First-principles data

Task: estimate the vdW-DF3-opt2 result for rutile-type MgH2.
Answer: lattice parameter a 4.496 Å and cell length c 2.999 Å
In the lab, it shows a = 4.517, c = 3.021 Å (rutile, 298 K).

Task: estimate the vdW-DF-cx result for cubic perovskite BaIrO3.
Answer: E_f -1.65 eV per atom

Task: estimate the revTPSS result for helvite (Be3Mn4Si3O12S).
Answer: bulk elastic modulus 114 GPa
When it is measured, the bulk modulus is 111 GPa (helvite, single crystal, single-crystal compression).

Q: What does revPBE+D3 give for Zn2Mo3O8 (P63mc)?
A: The cell volume per atom is 11.1 Å³ per atom.
In the lab, it shows a volume of 10.94 Å³/atom (diffraction).

Task: estimate the revPBE result for Li2GeO3 (Cmc21) (remark: the highest polar mode's).
Answer: long-wavelength transverse optical (TO) phonon frequency 753 cm-1

Task: estimate the r²SCANh result for CoGa3 (P42/mnm).
Answer: lattice parameter a 6.163 Å and cell length c 6.361 Å
Experimentally, it has a = 6.23, c = 6.431 Å.

Q: What does r²SCAN+rVV10 give for Al (Fm-3m)?
A: The longitudinal elastic wave velocity is 7.37 km/s, the S-wave velocity VS is 3.96 km/s and the Debye temperature is 523 K.
When it is measured, the longitudinal speed of sound is 6300 m/s (typical value), the transverse speed of sound is 3.111 km/s (298 K, quasi-isotropic) and the Debye temperature is 428 K (fcc).

Q: What does optB88-vdW give for gamma-InSe?
A: The lattice parameter a is 4.082 Å and the cell length c is 25.224 Å.
As measured, it has a = 4.002, c = 24.961 Å (γ, single crystal).

Q: What does DFT-PBEsol give for MoI2 (Cmce)?
A: The lattice parameter a is 16.227 Å, the cell parameter along the b axis is 12.547 Å and the cell length c is 12.537 Å.
When it is measured, a = 15.803, b = 12.562, c = 12.562 Å (diffraction, on the paper's own axes).

Q: What does DFT-HSE06 give for B1 LiH?
A: The C33 is 87.1 GPa, the C44 is 51.2 GPa and the C66 is 51.2 GPa.
Measurements on LiH (Fm-3m) find a C44 of 46.37 GPa (single crystal, 298 K, 7Li isotope, adiabatic).

Task: estimate the r²SCAN+rVV10 result for kesterite-type Cu2ZnGeSe4.
Answer: lattice parameter a 5.573 Å and cell length c 11.058 Å
In experiments on Cu2ZnGeSe4 (I-4), a = 5.609, c = 11.043 Å (295 K, neutron powder Rietveld refinement).

Task: estimate the DFT-PBEsol result for K2EuGeSe5 (P21/c) (remark: in its own antiferromagnetic order).
Answer: total magnetic moment per atom 0.00 μ_B/atom

Q: What does SCAN give for B2 RuAl (Pm-3m)?
A: The C33 is 378 GPa, the C44 is 139 GPa and the C66 is 139 GPa.

Task: estimate the AM05 result for beta1-Ni3Si.
Answer: total magnetic moment per atom 0.00 μ_B/atom

Task: estimate the r²SCAN+D3 result for CuFeS2 (I-42d) (remark: D3 may have made this false).
Answer: E_f -0.55 eV per atom
Experimentally, CuFeS2 (I-42d) has a formation enthalpy of -45.5 kcal/mol, or -0.493 eV/atom (298 K).

Task: estimate the DFT-PBEsol result for CaC2-type LuC2 (I4/mmm).
Answer: cell volume per atom 12.4 Å³ per atom

Q: What does DFT (LDA) give for B1 RbCl?
A: The NAC-corrected ω_max at Γ is 183 cm-1 and the νLO(Γ) is 183 cm-1.
When it is measured, the zone-centre LO phonon is 171 cm⁻¹ (at 77 or 295 K).

Q: What does HSE06+D3 give for Re2C (P63/mmc)?
A: The C33 is 1130 GPa, the C44 is 313 GPa and the C66 is 304 GPa.

Q: What does r²SCAN+D3 give for GdIr2 (Fd-3m)?
A: The spin magnetic moment μS on the gadolinium atom is 7.10 Bohr magnetons.

Task: estimate the optB86b-vdW result for K2CuNbS4 (Fddd).
Answer: theoretical band gap Eg 1.97 eV

Task: estimate the RPBE result for Ta4AlC3 MAX phase.
Answer: C33 403 GPa, C44 133 GPa and C66 158 GPa

Q: What does BLYP give for Ce6Si4S17 (P-1)?
A: The cell volume per atom is 25.8 Å³ per atom.
Experimentally, Ce6Si4S17 (P-1) has a volume of 23.41 Å³/atom (diffraction).

Task: estimate the PBE0 result for B3 BeS (r2SCAN-optimized structure).
Answer: theoretical band gap Eg 4.80 eV
Measurements on it find a band gap of 5.5 eV.

Q: What does AM05 give for monoclinic CaSi2O5?
A: The isotropic shear modulus is 76.7 GPa, the effective isotropic Young modulus Y is 199 GPa, the ν (polycrystalline) is 0.300, the C11 is 249 GPa, the C12 is 85.8 GPa and the C13 is 87.3 GPa.